DFT results

rMS-RPBEl run on CoNiInSb (Pmma) (remark: doubtful: it includes the strain energy of another functional's geometry) finished: ΔEf = -0.07 eV per atom
SCAN run on RbPH (#1) finished: ΔEf = -0.41 eV per atom
rev-vdW-DF2 run on ScTlTe3 (Cmc21) finished: ΔEf = -0.60 eV per atom
r2SCAN+rVV10 run on NiHf (#166) (remark: doubtful: it includes the strain energy of another functional's geometry) finished: ΔEf = -0.13 eV per atom [lab value: NiHf (Cmcm): formation enthalpy = -96.6 kJ/mol (298 K, direct synthesis calorimetry)]
SevenNet-l3i5 (machine-learned potential) run on Cu2HgSnTe4 (Aem2) finished: ΔEf = -0.16 eV per atom
HSE06 run on Li2TaNbO6 (#44) finished: ΔEf = -2.69 eV per atom
BEEF-vdW run on La3Rh4Ge4 (#71) finished: ΔEf = -0.91 eV per atom
MACE-MPA-0 (machine-learned potential) run on NbS (#187) finished: ΔEf = -1.00 eV per atom
MS2 run on Li2BaGeSTeSe2 (#8) (remark: doubtful: it includes the strain energy of another functional's geometry) finished: ΔEf = -1.20 eV per atom
HSE06 run on AgBGeS4 (#82) finished: ΔEf = -0.36 eV per atom
r2SCAN run on Y3ScBi4O12 (#6) finished: ΔEf = -2.42 eV per atom
RPA@r2SCAN run on TaCoCu4 (#216) (remark: doubtful: it includes the strain energy of another functional's geometry) finished: ΔEf = 0.10 eV per atom
LDA run on AgYPo2 (#74) (remark: doubtful: it includes the strain energy of another functional's geometry) finished: ΔEf = -0.48 eV per atom
LDA run on Ga4AlPN6 (R3) (remark: doubtful: it includes the strain energy of another functional's geometry) finished: ΔEf = -0.69 eV per atom
PBEsol run on Au2InSn (#8) finished: ΔEf = -0.11 eV per atom
PET-OMat-S (machine-learned potential) run on NbMnC (#189) finished: ΔEf = -0.28 eV per atom
PBEsol run on SrAuSn2 (Cmcm) finished: ΔEf = -0.61 eV per atom
PBEsol run on KGaOTe (Pmm2) finished: ΔEf = -1.05 eV per atom
PET-OMAD-S+D3(BJ) (machine-learned potential) run on Ti2N2BrI (Pmm2) finished: ΔEf = -1.53 eV per atom
RPA@r2SCAN run on NaBrF (I4/mmm) finished: ΔEf = -1.91 eV per atom
r2SCAN run on BaIrAlO6 (#162) finished: ΔEf = -1.74 eV per atom
PET-OMAD-S+D3(BJ) (machine-learned potential) run on BeCu2GeSe4 (#82) finished: ΔEf = -0.32 eV per atom
LDA run on K2CuCoH6 (#164) (remark: doubtful: it includes the strain energy of another functional's geometry) finished: ΔEf = -0.34 eV per atom
PET-OMat-S (machine-learned potential) run on WCoNi2Al4 (P4/mmm) (remark: doubtful: it relaxed to a cell whose proportions differ from the given one's by over 8%) finished: ΔEf = -0.35 eV per atom